DFT results

Crystal & Symmetry & System & Functional & Remark & Result & experimental value \\
\hline
K3AgMn2Br9 & P-3m1, #164 & - & r²SCAN+U+rVV10 & - & ħω_p 1.60 eV; root-mean-square Fermi velocity 4.62 ×10⁵ m/s; ρλ 95.0 ×10⁻¹⁶ Ω m²; minimum plasma energy ħω_p 1.58 eV; Drude plasma energy (maximum over directions) 1.61 eV; ρλ product along the best axis 92.8 ×10⁻¹⁶ Ω m² & - \\
zirconium & Ibam, #72 & - & r²SCAN & metallic, and in good metals electrons carry most of the heat & ratio of bulk modulus to shear modulus 3.15; longitudinal wave speed cL 4.45 km s⁻¹; transverse acoustic velocity 2.10 km s⁻¹; Debye-averaged speed of sound 2.36 km s⁻¹; Debye characteristic temperature 246 K; κph,min 0.59 W/(m K) & Zr (P63/mmc): mean speed of sound 2.692 km/s (polycrystal, 298 K, Debye average of ultrasonic velocities); Zr (hexagonal, P63/mmc): longitudinal speed of sound 4650 m/s, or 4.65 km/s (298 K), transverse speed of sound 2250 m/s (298 K); Zr (phase not stated): Debye temperature 290 K (5 K, calorimetric) \\
NbRuGa & P63/mmc, #194 & - & r²SCAN & - & lightness in the CIE L*a*b* color space 82; CIE a* -1; colour coordinate b* -3; chroma C* 3 & - \\
Pd4Au3 & Immm, #71 & - & r²SCAN & - & mean atoms-in-molecules (AIM) basin volume for Pd 15.1 Å³; mean atoms-in-molecules (AIM) basin volume for Au 17.2 Å³ & - \\
YInO3 & P63cm & - & r²SCAN & - & me* (∥ ab) 0.40 m₀; me* along c 0.43 m₀ & - \\
Fe2TiSi & P4/mmm, #123 & 57Fe Mössbauer parameters & r²SCAN & - & Fe Mössbauer isomer shift with respect to α-iron 0.05 mm/s; nuclear quadrupole splitting of Fe -0.39 mm/s; electric field gradient (EFG) Vzz at iron nuclei -2.05 ×10²¹ V/m²; EFG asymmetry parameter η at the Fe site 0.95 & - \\
C6H8Br2Cl4N4Pd & C2/c & - & r²SCAN+rVV10 & - & formation energy relative to the convex hull 184 meV/atom; E_coh per atom 4.14 eV/atom; mass density 2.43 g/cm³ & - \\
TlAgZrCl6 & P-31c, #163 & - & r²SCAN+rVV10 & - & electric field gradient (EFG) Vzz at thallium nuclei 0.60 ×10²¹ V/m²; EFG asymmetry parameter η at the Tl site 0.00; electric field gradient (EFG) Vzz at silver nuclei 1.15 ×10²¹ V/m²; EFG asymmetry parameter η at the Ag site 0.00; electric field gradient (EFG) Vzz at zirconium nuclei -0.81 ×10²¹ V/m²; EFG asymmetry parameter η at the Zr site 0.00 & - \\
AgCu8Se6 & R-3, #148 & - & r²SCAN & - & avg. Im ε_inter for λ from 800 to 2500 nm 6.6 & - \\
GaAmO3 & P63/mmc & - & HSE & - & calculated bandgap 2.07 eV & - \\
Ta5CrMn4 & P4/mmm, #123 & - & r²SCAN & - & ρλ figure of merit along the worst transport axis 20.5 ×10⁻¹⁶ Ω m²; spin polarisation of the current 3 % & - \\
EuY3V4O16 & C222, #21 & - & r²SCAN & - & minimum V–O interatomic distance 1.71 Å; minimum Y–O interatomic distance 2.30 Å; minimum Eu–O interatomic distance 2.35 Å & - \\
La3Zn3Ge2SbO14 & P321 & - & r²SCAN & - & hole effective mass mh* in the (001) plane 8.8 m₀; c-axis hole mass mh,c 3.4 m₀ & - \\
Mg2Rh5GeB2 & P4/mbm, #127 & - & r²SCAN & - & density of states at the Fermi energy 0.19 per eV per atom & - \\
Sr2CaAl2As4 & C2/m, #12 & - & r²SCAN+rVV10 shifted to the HSE06 gap & - & RI (long-wavelength limit) 3.05; high-frequency dielectric constant 9.29; n(589 nm) 3.73; optical anisotropy Δn in the long-wavelength limit 0.227; optical birefringence at 589 nm 0.933; absorption threshold for vertical transitions at α = 1 μm⁻¹ 1.32 eV & - \\
lithium ditungstate & P-1, #2 & - & GW (G₀W₀@r²SCAN) & - & calculated bandgap 5.98 eV & optical gap 4.03 eV (powder, absorption onset in UV-Vis diffuse reflectance) \\
Sr3TeSe2 & Immm & - & r²SCAN+rVV10 & - & ratio of bulk modulus to shear modulus 1.53; longitudinal wave speed cL 4.13 km s⁻¹; transverse acoustic velocity 2.44 km s⁻¹; Debye-averaged speed of sound 2.71 km s⁻¹; Debye characteristic temperature 252 K; κph,min 0.49 W/(m K) & - \\
Tl2AcPuS4 & P2/m, #10 & - & r²SCAN+rVV10 shifted to the HSE06 gap & - & RI (long-wavelength limit) 2.40; high-frequency dielectric constant 5.74; n(589 nm) 2.52; optical anisotropy Δn in the long-wavelength limit 0.055; optical birefringence at 589 nm 0.098; absorption threshold for vertical transitions at α = 1 μm⁻¹ 2.76 eV & - \\
Co2MnS4 & Imma, #74 & - & r²SCAN & - & net spin moment 0.14 μ_B/atom & - \\
MnRu2As & Fm-3m, #225 & - & r²SCAN & - & optical absorption per unit volume of a small spherical particle in water between 400 and 700 nm 8.7 μm²/μm³; optical absorption per unit volume of a small spherical particle in water between 700 and 1350 nm 4.4 μm²/μm³ & - \\
LaBePuN3 & P-1, #2 & - & r²SCAN shifted to the HSE06 gap & - & RI (long-wavelength limit) 2.88; high-frequency dielectric constant 8.29; n(589 nm) 3.32; optical anisotropy Δn in the long-wavelength limit 0.297; optical birefringence at 589 nm 0.695; absorption threshold for vertical transitions at α = 1 μm⁻¹ 1.62 eV & - \\
CoPt9Ga2 & P4/mmm, #123 & - & r²SCAN & - & net spin moment 0.30 μ_B/atom & - \\
Rb8Co3O8 & C2/m, #12 & - & r²SCAN+U & - & ΘCW 6.6 K & - \\
Li6CrCl8 & I4/mmm, #139 & - & r²SCAN+U & - & average Li Bader charge 0.92 e; average Cr Bader charge 1.38 e; average Cl Bader charge -0.86 e & - \\